DFT results

AlCoO3 (0001) surface in R-3, 12.9 Å film | TPSS | electron affinity: 5.03 eV
AuGe2 (311) surface in Fm-3m, 3.7 Å film | GGA-PBEsol | mean distance to the nearest neighbour: 2.435 Å | distance between the film's outermost nuclei: 2.742 Å | shortest distance between two atoms: 2.424 Å
MgZn (100) surface in Pmmn, 6.2 Å film | GGA-PBE | work function: 3.30 eV
PTe2Ti2 in R-3m, 2D sheet, 2 layers | PBE+D3(BJ) | cleavage energy: 0.66 J/m²
InAl4P3As2 in Imm2 | MACE-MPA-0 (machine-learned potential) (remark: without LO-TO splitting) | highest zone-center phonon: 419 cm⁻¹
RbCOF3 in P21/c, N substituting for O, 1 in 4 | revPBE | calculated widest gap near the Fermi level: 3.645 eV | calculated gap between filled and empty levels: 0.913 eV
BaH2Te2Ti in Pmm2, neutral hydrogen-site vacancy (VH) (2-fold site), under +0.75% of biaxial strain in the (100) plane (on the ordered crystal's own axes), 24-atom cell, from the pure elements | LDA (remark: doubtful: it includes the strain energy of another functional's geometry) | formation energy: 0.17 eV
LuO3Y in C2/m | r²SCAN+D3(BJ)-ATM | electron effective mass: 0.82 electron masses
Co6Fe2NiSi3 in P-3m1, germanium incorporated on the silicon sublattice (GeSi) (14-fold site), 11.1% Ge | GGA-PBEsol | density of states within about 0.4 eV of the Fermi level: 0.864 states/eV per atom | spin polarisation near the Fermi level: -43.28 % | net spin moment of the cell: 36.74 μB | largest spin moment on one atom: 2.730 μB
AgCl, (110)-oriented film, about 10 Å thick | HSE | calculated band gap: 2.39 eV
NbO6Sr2Ti in P4/mmm, neutral strontium-site vacancy (VSr), 30-atom cell, from the pure elements | LDA (remark: doubtful: it includes the strain energy of another functional's geometry) | formation energy: 4.64 eV
monoclinic AlGaO3 in C2/m | LDA | calculated band gap: 3.36 eV; vs measured: AlGaO3 (alloy, R-3c): band gap = 6.45 eV (film, XPS energy-loss onset)
CrNb2CN2 in Immm, (001) surface, 4.6 Å film | GGA-PBEsol | work function: 3.76 eV
CuPt-ordered GaAlAs2 in R3m, Cd substituting for Al, 1 in 7 | GGA-PBE | calculated widest gap near the Fermi level: 0.495 eV | calculated gap between filled and empty levels: 0.000 eV
GaAlSb2 in Cm, (010) surface, 11.0 Å film | r²SCAN (remark: doubtful: it includes the strain energy of another functional's geometry) | surface energy: 0.38 J/m²
PtS2Se2Sn in P3m1, niobium incorporated on the tin sublattice (NbSn), 1 in 4 | r²SCAN0 | calculated widest gap near the Fermi level: 0.355 eV | calculated gap between filled and empty levels: 0.000 eV